Simulation summary

r²SCAN run on LiScZnP₂ [P3m1] finished: volume = 17 Å³ per atom
HSEsol run on ZnIn₂Te₄ [I4̄] finished: volume = 33 Å³ per atom
r²SCAN0 run on SiO₂ [R32] finished: volume = 16 Å³ per atom; vs experimental value: SiO2 (P3221): volume = 12.54 Å³/atom (diffraction)
r²SCAN run on KVCl₃ [P6₃/mmc] finished: volume = 25 Å³ per atom
r²SCAN run on La₂YAl₃ [P6₃/mmc] finished: volume = 26 Å³ per atom
r²SCAN run on TlGaSnSe₄ [P2] finished: volume = 31 Å³ per atom
r²SCAN run on LiPdSn₄ [I4/mcm] finished: volume = 22 Å³ per atom
r²SCAN run on Na₃Ti₄O₉ [C2/m] finished: volume = 11 Å³ per atom
r²SCAN+U run on Fe3V2O10 [P-1] finished: volume = 12 Å³ per atom
r²SCAN+D4 run on HgIBr [P2₁/m] finished: volume = 37 Å³ per atom
r²SCAN+U run on K₂CrO₄ [Fd3̄m] finished: volume = 16 Å³ per atom; vs experimental value: K2CrO4 (Pnma): volume = 16.84 Å³/atom (diffraction)
GGA-PBE run on CrPSe [P2₁3] finished: volume = 18 Å³ per atom
r²SCAN+D4 run on AgPS₃ [C2/m] finished: volume = 23 Å³ per atom; vs experimental value: volume = 21.13 Å³/atom (diffraction)
GGA-PBE run on Ca2Pb [Pnma] finished: volume = 33 Å³ per atom
r²SCAN run on MoNiPt [Imm2] finished: volume = 14 Å³ per atom
r²SCAN run on Li₄BaS₃ [I4̄2m] finished: volume = 21 Å³ per atom
r²SCAN+rVV10 run on Cs₂NaCeBr₆ double perovskite finished: volume = 37 Å³ per atom
HSE run on BaYCuSe₃ [Cmcm] finished: volume = 26 Å³ per atom
r²SCAN run on Ir₂ReO₆ [P4₂/mnm] finished: volume = 11 Å³ per atom
r²SCAN run on NbMnP [Pnma] finished: volume = 13 Å³ per atom
r²SCAN run on LiAlVN₃ [Cc] finished: volume = 11 Å³ per atom
r²SCAN run on Mn₁₀Fe₁₀B₁₉ [P1] finished: volume = 8 Å³ per atom
HSE run on BaMgGe [Pnma] finished: volume = 28 Å³ per atom; vs experimental value: BaMgGe (P4/nmm): volume = 28.42 Å³/atom (diffraction)
r²SCAN+U run on LiAgVO4 [Imma] finished: volume = 12 Å³ per atom